DFT results

AlS in #12 by PET-OMAD-S+D3(BJ) (machine-learned potential) -> formation enthalpy -0.89 eV atom⁻¹
(10-10)-oriented Mn2Nb surface in #194, 12.4 Å thick film by DFT-PBEsol -> mean nearest-neighbour (NN) spacing 2.436 angstrom, film thickness (nucleus to nucleus) 10.72 angstrom, minimum nearest-neighbour distance 2.241 angstrom
MoNbTa3S10 in #160, neutral vacant sulfur site (site 6 of 10), supercell of 45 atoms by mBEEF -> DOS near E_F (about ±0.4 eV) 0.481 states/eV per atom
In2Cu9Sc in #12, neutral vacant indium site, 36-atom supercell, elemental reference states by r²SCAN+rVV10+SOC (remark: doubtful: it includes the strain energy of another functional's geometry) -> formation energy E_f 1.58 eV
MoTaS4 in #7, two-dimensional (2D) nanosheet, 1L by r²SCAN+D3(BJ) -> formation enthalpy -1.08 eV atom⁻¹
ZnCoMn2 in #216 by DFT-PBEsol (remark: doubtful) -> unit cell dimension a 5.682 angstrom, theoretical density 8.477 g/cm3, mean nearest-neighbour (NN) spacing 2.461 angstrom, minimum nearest-neighbour distance 2.461 angstrom
HfZrN2O in I4mm, (100) surface, 8.0 Å film by DFT-PBEsol -> ionization energy 4.80 eV
In4MnMgS8 in #160, antimony substituting for sulfur (next to 3 In and 1 Mg), 1 of 16 replaced by DFT-HSE06 (remark: not the ground state; doubtful: the moment doesn't fit the electron count, so bands are partly filled on this k-mesh) -> computed E_gap (HOMO-LUMO) 0.000 eV, total magnetization of the cell 10 Bohr magnetons, maximum local spin moment 4.512 Bohr magnetons
GaAl5Se6 in #8 by HSE06+D3 -> mean interatomic distance between aluminum and its 4 nearest neighbouring atoms 2.466 angstrom
VAl12 in Im-3, (001) surface, 7.5 Å film by r²SCAN+rVV10 -> surface energy 1.28 J/m²
InAlAsSb in R3m, (11-20) surface, 6.5 Å film by DFT-r2SCAN -> computed bandgap energy 0.53 eV
Al2Zn2Ca, (100)-oriented slab, thickness ≈ 8 Å by DFT (LDA) -> WF 4.00 eV
(010)-oriented SnPb4S5 surface in #12, 4.1 Å thick film by DFT-HSE06 -> computed bandgap energy 2.28 eV [lab value: bulk Pb0.8Sn0.2S (alloy, Pnma): band gap = 1.22 eV (295 K, diffuse reflectance)]
PtCuCaO4 in #74, antimony substituting for copper, 1 of 4 replaced by DFT-r2SCAN -> unit cell dimension a 6.065 angstrom, lattice parameter b 6.212 angstrom, c 9.892 angstrom, average distance from the dopant site to its 4 nearest neighbors 2.275 angstrom, relative variation of the volume per atom 4.053 %
post-perovskite MgGeO3 in #63, nickel substituting for germanium, 1 of 6 replaced by DFT-HSE06 -> computed largest gap near E_F 2.867 eV, computed E_gap (HOMO-LUMO) 2.867 eV [lab value: undoped MgGeO3 (Pbca): optical gap = 5.68 eV (polycrystal, 295 K, diffuse reflectance)]
Ta7Nb in I4/mmm, (100) surface, 7.0 Å film by MACE-MPA-0 (machine-learned potential) -> surface energy 2.22 J/m²